* SnSi2O6 in C222, fixed GeSi2O6 cell: PBE (remark: without LO-TO splitting) top zone-centre optical mode 1240 cm⁻¹
* ScB5N6 in P3m1: MACE-MPA-0 (machine-learned potential) (remark: without LO-TO splitting) top zone-centre optical mode 1204 cm⁻¹
* rutile GeO2 in P42/mnm, +2% uniaxial strain along [001], other dimensions held: PET-OMat-S+D3(BJ) (machine-learned potential) (remark: without LO-TO splitting) top zone-centre optical mode 777 cm⁻¹; vs experimental value: unstrained GeO2 (rutile-type, P42/mnm): highest zone-centre phonon 873 cm⁻¹ (300 K, micro-Raman spectroscopy)
* Nb2Mo3Co3 in Amm2: PET-OMat-S (machine-learned potential) (remark: without LO-TO splitting) top zone-centre optical mode 268 cm⁻¹
* Mg2AsI in R3m, under uniaxial strain of -1.5% in the [11-20] direction: PBEsol (remark: without LO-TO splitting) top zone-centre optical mode 345 cm⁻¹
* MnFeCr4S8 in F-43m: SevenNet-0 (machine-learned potential) (remark: not the ground state; without LO-TO splitting) top zone-centre optical mode 333 cm⁻¹
* Ba2SbNbO6 in Amm2: MACE-MPA-0 (machine-learned potential) (remark: doubtful: it relaxed to a cell whose proportions differ from the given one's by over 8%; without LO-TO splitting) top zone-centre optical mode 646 cm⁻¹
* SiSe2 in Ibam, fixed SiS2 cell: PBE+D3(BJ) (remark: without LO-TO splitting) top zone-centre optical mode 513 cm⁻¹; vs experimental value: unstrained SiSe2 (bulk chain structure of edge-sharing tetrahedra, Ibam): highest zone-centre phonon 515 cm⁻¹ (Raman)
* KNbSe2 in P63/mmc, (0001)-plane biaxial strain: -3%: PBE (remark: without LO-TO splitting) top zone-centre optical mode 309 cm⁻¹
* NiAs-type RhBi in P63/mmc: PBEsol (remark: doubtful: differences from other cells or methods may come from unequal k-meshes, smearings or other settings; without LO-TO splitting) top zone-centre optical mode 184 cm⁻¹
* TaWCrN3 in P3m1: MACE-MPA-0 (machine-learned potential) (remark: without LO-TO splitting) top zone-centre optical mode 523 cm⁻¹
* NaBi in P4/mmm: SevenNet-l3i5 (machine-learned potential) (remark: without LO-TO splitting) top zone-centre optical mode 122 cm⁻¹
* GeO in P4/nmm, at p = 0.5 GPa: LDA (remark: without LO-TO splitting) top zone-centre optical mode 522 cm⁻¹
* TaBSi2 in P3m1, on the lattice of TaBGe2: r²SCAN (remark: without LO-TO splitting) top zone-centre optical mode 578 cm⁻¹
* CsCl-type RuSi in Pm-3m: PET-OMAD-S (machine-learned potential) (remark: without LO-TO splitting) top zone-centre optical mode 241 cm⁻¹
* wurtzite InSb: LDA (remark: without LO-TO splitting) top zone-centre optical mode 186 cm⁻¹; vs experimental value: InSb (F-43m): highest zone-centre phonon 184.8 cm⁻¹